{"formula": "PtHfS4", "sg": "#164", "xc": "PET-OMAD-S+D3(BJ) (machine-learned potential)", "average volume per atom [Å3/atom]": 18}
{"formula": "WTi", "sg": "#139", "xc": "HSE06", "average volume per atom [Å3/atom]": 16}
{"formula": "CuLiSc4", "sg": "#65", "xc": "r2SCAN", "average volume per atom [Å3/atom]": 21}
{"formula": "wurtzite BP", "sg": "#186", "xc": "PET-OMat-S (machine-learned potential)", "average volume per atom [Å3/atom]": 12, "expt.": "BP (F-43m): volume = 11.77 Å³/atom (diffraction)"}
{"formula": "AlFe2Zr2", "sg": "#71", "case": "-3% strain applied along the [100] axis", "xc": "HSE12", "average volume per atom [Å3/atom]": 16}
{"formula": "In6As5Sb", "sg": "P-4m2", "xc": "PET-OMat-S (machine-learned potential)", "average volume per atom [Å3/atom]": 31}
{"formula": "Cu5Rh", "sg": "#123", "xc": "r2SCAN", "average volume per atom [Å3/atom]": 12}
{"formula": "Y2In2AlN5", "sg": "R-3m", "xc": "r2SCAN", "average volume per atom [Å3/atom]": 13}
{"formula": "CuNiRuTa", "sg": "#47", "xc": "r2SCAN+rVV10", "average volume per atom [Å3/atom]": 13}
{"formula": "Ga2TiHfSb2", "sg": "#74", "xc": "HSE06", "average volume per atom [Å3/atom]": 20}
{"formula": "CaC4S4", "sg": "#141", "xc": "PBEsol", "average volume per atom [Å3/atom]": 23}
{"formula": "Nb3VC2P2", "sg": "#156", "xc": "PBEsol", "average volume per atom [Å3/atom]": 13}
{"formula": "AlCaF6", "sg": "#225", "case": "+1.5% strain applied along the [111] axis", "xc": "HSE06", "average volume per atom [Å3/atom]": 17}
{"formula": "AlGaB2N4", "sg": "#38", "xc": "r2SCAN", "average volume per atom [Å3/atom]": 8}
{"formula": "PtIr3Nd2", "sg": "#166", "xc": "LDA+U", "average volume per atom [Å3/atom]": 18}
{"formula": "Ga2Ag2Te3S", "sg": "#5", "xc": "PBEsol", "average volume per atom [Å3/atom]": 27}
{"formula": "Ti2LiIO6", "sg": "#146", "xc": "r2SCAN+rVV10", "average volume per atom [Å3/atom]": 11}
{"formula": "CdGaPSe", "sg": "R3m", "xc": "GAM", "average volume per atom [Å3/atom]": 25}
{"formula": "SnTa3", "sg": "#223", "xc": "PBEsol", "average volume per atom [Å3/atom]": 18, "expt.": "volume = 18.36 Å³/atom (diffraction)"}
{"formula": "Cd5PbS6", "sg": "#146", "xc": "PET-OMAD-S (machine-learned potential)", "average volume per atom [Å3/atom]": 26}
{"formula": "CuNi4Ti", "sg": "#216", "xc": "TM", "average volume per atom [Å3/atom]": 12}
{"formula": "SnAu3NiAg", "sg": "#160", "xc": "r2SCAN+rVV10", "average volume per atom [Å3/atom]": 18}
{"formula": "Sn2Si3Ge3", "sg": "#8", "xc": "CAM-B3LYP", "average volume per atom [Å3/atom]": 24}
{"formula": "rhombohedral TiBaO3", "sg": "#160", "case": "under 5 GPa pressure", "xc": "vdW-DF2", "average volume per atom [Å3/atom]": 13, "expt.": "TiBaO3 (R3m) at ambient pressure: volume = 12.84 Å³/atom (diffraction)"}
{"formula": "SnAlCaH", "sg": "#156", "xc": "r2SCAN+D3(BJ)", "average volume per atom [Å3/atom]": 20}
{"formula": "AuLa2Sb", "sg": "#123", "xc": "PBEsol", "average volume per atom [Å3/atom]": 28}
{"formula": "In5P4Sb", "sg": "#160", "xc": "GFN1-xTB (tight binding)", "average volume per atom [Å3/atom]": 28}
{"formula": "L12 Mn3Pt", "sg": "Pm-3m", "case": "+1.2% uniaxial strain along [110]", "xc": "mBEEF", "average volume per atom [Å3/atom]": 15, "expt.": "unstrained Mn3Pt (Pm-3m): volume = 14.08 Å³/atom (diffraction)"}
{"formula": "ZnAg2SiS4", "sg": "#82", "case": "+1.6% strain applied along the [110] axis", "xc": "r2SCAN", "average volume per atom [Å3/atom]": 21}
{"formula": "WRh3", "sg": "P63/mmc", "xc": "r2SCAN", "average volume per atom [Å3/atom]": 14, "expt.": "volume = 14.00 Å³/atom (diffraction)"}
{"formula": "CuLuO2", "sg": "#194", "xc": "mBEEF", "average volume per atom [Å3/atom]": 15}
{"formula": "AgPd3", "sg": "#65", "xc": "LDA", "average volume per atom [Å3/atom]": 15}